DFT results

We ran r²SCAN on CrN3Th2 (Immm) and found that its maximum local magnetic moment is 2.22 μB, its saturation magnetic polarisation Js is 0.00 T, its abs(P(EF)) is 0.0 % and its energy gain of the FM state over the most stable alternative spin configuration is -269 meV per magnetic atom.
When O6Pb2TiV (I4mm) is calculated with r²SCAN, the maximum local magnetic moment is 0.69 μB, the saturation magnetic polarisation Js is 0.00 T and the energy gain of the FM state over the most stable alternative spin configuration is -10 meV per magnetic atom.
Experiment gives BaFeO3 (Pm-3m) a saturation moment per atom of 0.7 μB (cubic perovskite, powder, in a saturating field, magnetisation). We ran r²SCAN+U on cubic BaFeO3 (Pm-3m) and found that its maximum local magnetic moment is 3.60 μB, its saturation magnetic polarisation Js is 0.75 T, its abs(P(EF)) is 63 % and its energy gain of the FM state over the most stable alternative spin configuration is 30 meV per magnetic atom.
When F6KNaNi2 (Fm-3m) is calculated with r²SCAN+U, the maximum local magnetic moment is 1.73 μB, the saturation magnetic polarisation Js is 0.00 T and the energy gain of the FM state over the most stable alternative spin configuration is -77 meV per magnetic atom.
When GaMn2O4 (Cm) is calculated with r²SCAN, the maximum local magnetic moment is 4.07 μB, the saturation magnetic polarisation Js is 0.00 T and the energy gain of the FM state over the most stable alternative spin configuration is -41 meV per magnetic atom.
When Cl6IrK2 (Fm-3m) is measured, the ordered moment is 0.8 μB (for Ir). When Cl6IrK2 (Fm-3m) is calculated with r²SCAN+rVV10, the maximum local magnetic moment is 0.52 μB, the saturation magnetic polarisation Js is 0.05 T, the abs(P(EF)) is 100 % and the energy gain of the FM state over the most stable alternative spin configuration is 23 meV per magnetic atom.
When Cu3FeS4 (I-42m) is calculated with r²SCAN, the maximum local magnetic moment is 3.27 μB, the saturation magnetic polarisation Js is 0.25 T, the abs(P(EF)) is 79 % and the energy gain of the FM state over the most stable alternative spin configuration is 113 meV per magnetic atom.
We ran r²SCAN+U on F6Mo2Na (Cmme) and found that its maximum local magnetic moment is 2.12 μB, its saturation magnetic polarisation Js is 0.02 T and its abs(P(EF)) is 13 %.
In the lab, Co2MnGe (Fm-3m) shows an ordered moment of 3.25 μB (for Mn, XMCD) and a saturation magnetisation of 1.259 T (L21). When Co2MnGe (Fm-3m) is calculated with r²SCAN, the maximum local magnetic moment is 3.17 μB, the saturation magnetic polarisation Js is 1.27 T, the abs(P(EF)) is 80 % and the energy gain of the FM state over the most stable alternative spin configuration is 150.2 meV per magnetic atom.
We ran r²SCAN on Ni3Cu (P4/nmm) (remark: the magnetic order is undecided) and found that its maximum local magnetic moment is 0.82 μB, its saturation magnetic polarisation Js is 0.55 T, its abs(P(EF)) is 65 % and its energy gain of the FM state over the most stable alternative spin configuration is 0.0 meV per magnetic atom.
When Al2CrS4 (P42/mcm) is calculated with r²SCAN+rVV10, the maximum local magnetic moment is 3.43 μB, the saturation magnetic polarisation Js is 0.00 T and the energy gain of the FM state over the most stable alternative spin configuration is -4 meV per magnetic atom.
We ran r²SCAN on VCrNi4 (Pmmm) and found that its maximum local magnetic moment is 2.41 μB, its saturation magnetic polarisation Js is 0.00 T, its abs(P(EF)) is 0.0 % and its energy gain of the FM state over the most stable alternative spin configuration is -250 meV per magnetic atom.